First-principles data

HSE06 hybrid DFT predicts that TiPd4 in #87 (on the lattice of TiCu4) has a theoretical band gap of 0.00 eV.
HSE06 hybrid DFT predicts that Ga3AlN3P in #160 (+1% biaxial strain in the (0001) plane) has a theoretical band gap of 0.99 eV.
GW (G0W0@r2SCAN) gives AlBNP in #26 a theoretical band gap of 1.77 eV.
DFT (PBEsol) predicts that ordered Ba0.5Ca0.5ZnGe in #164 (on the lattice of BaCaZn2Sn2) (remark: doubtful: it relaxed to a cell whose proportions differ from the given one's by over 8%) has a theoretical band gap of 0.00 eV.
vdW-DF-cx gives B3AlPSb3 in #160 a theoretical band gap of 0.00 eV.
HSE06 hybrid DFT predicts that KTaO3 in Pm-3m has a theoretical band gap of 3.57 eV. In the lab, KTaO3 (Pm-3m) shows a band gap of 3.5 eV (perovskite, approximate).
HSE06 hybrid DFT predicts that hexagonal Co3N (+1.5% uniaxial strain along [0001]) (remark: doubtful: the cell isn't fully relaxed) has a theoretical band gap of 0.00 eV.
HSE06 hybrid DFT predicts that ordered Hf0.25Zr0.75O2 in #121 has a theoretical band gap of 5.83 eV.
HSE06 hybrid DFT predicts that ordered KCsS0.5Se0.5 in #99 has a theoretical band gap of 2.62 eV.
optB88-vdW predicts that TiWS2Te2 in P-6m2 (-2% uniaxial strain along [11-20]) has a theoretical band gap of 0.00 eV.
HSE03+SOC predicts that Ti2GeSi3 in C2 has a theoretical band gap of 0.00 eV.
TM gives BeCd4Se5 in R3m a theoretical band gap of 0.97 eV.
DFT (PBEsol) predicts that ordered Ge0.5Si0.5O2 in #9 has a theoretical band gap of 4.46 eV.
r2SCAN+D3(BJ) gives BaZnOS in #186 a theoretical band gap of 2.94 eV. Experimentally, BaZnOS (orthorhombic) has a band gap of 3.9 eV.
DSH predicts that zinc-blende AlP in F-43m has a theoretical band gap of 2.50 eV. In experiments on AlP (F-43m), the band gap is 2.45 eV (300 K, indirect absorption edge).
HSE06 hybrid DFT predicts that SrCa2Ag in #99 has a theoretical band gap of 0.00 eV.